Crystal; Symmetry; experiment; Method; V/N [A^3/atom]
AlZn2AgO4; I-42m; -; r²SCANh; 12.0
C15 Laves phase Pd2Ba; -; -; r²SCAN; 21.4
UNi4Cu; F-43m; -; r²SCAN; 13.0
SnCrAsO6; P4_2nm; -; r²SCAN+U; 10.3
Sn5Ba3; Cmcm; volume 34.51 Å³/atom (diffraction); r²SCAN; 35.6
Sn4Ni3Th3; I-43d; -; r²SCAN; 22.5
ScBi3S6; R-3; -; r²SCAN+rVV10; 26.1
CuSr3Ge2; Pnma; -; r²SCAN+rVV10; 28.6
Zn3MgSe4; I-42m; -; r²SCAN+rVV10; 23.3
wurtzite-stannite SnCdCu2S4; -; -; r²SCAN; 21.2
Mg8Hg8Si16BiAs31; P1; -; r²SCANh; 23.8
Al6Fe6Zr; Immm; -; r²SCAN; 13.7
SnCuSc; P6_3mc; -; r²SCAN; 19.1
Pb3TiO5; P21/m; -; r²SCAN; 16.5
Cr2Nb2C3; Cmcm; -; r²SCAN; 10.8
Pb3GeO5; P2_1; volume 16.69 Å³/atom (diffraction); r²SCAN+rVV10; 16.6
B2 AgSc; Pm-3m; volume 19.86 Å³/atom (diffraction); PBEsol; 19.4
WRu3Ba12O28; P-1; -; r²SCAN; 16.3
Co3FeZr2; R-3m; -; r²SCAN; 14.3
Sr2Cr2F10·H2O; Cmce; volume 12.13 Å³/atom (295 K, diffraction); r²SCAN+U; 12.1
beta-AuTi3; Pm-3n; volume 16.54 Å³/atom (diffraction); r²SCAN; 16.5
FeMnGe; P3m1; -; r²SCAN; 13.4
IrNi2; Immm; -; r²SCAN+rVV10; 11.9
CeNbO4; I41/a; CeNbO4 (C2/c): volume 13.54 Å³/atom (100 K, diffraction); r²SCAN; 13.8
MnLaGe2; Cmcm; -; r²SCAN; 21.2
GaIn7Sb8; P-4m2; -; HSE06+D3; 32.6
RuCoSrO5; P2_1/c; -; r²SCAN+U; 12.5
AlGa4Fe; I4/mcm; -; r²SCAN; 15.8
Bi2Tl2La5; Cmce; -; r²SCAN; 34.8
perovskite TcCaO3; -; volume 11.56 Å³/atom (293 K, diffraction); PBEsol; 11.3
GeSiO4; P3_121; -; r²SCAN; 13.0
Nb16HgCa7O32; Cm; -; r²SCANh; 12.5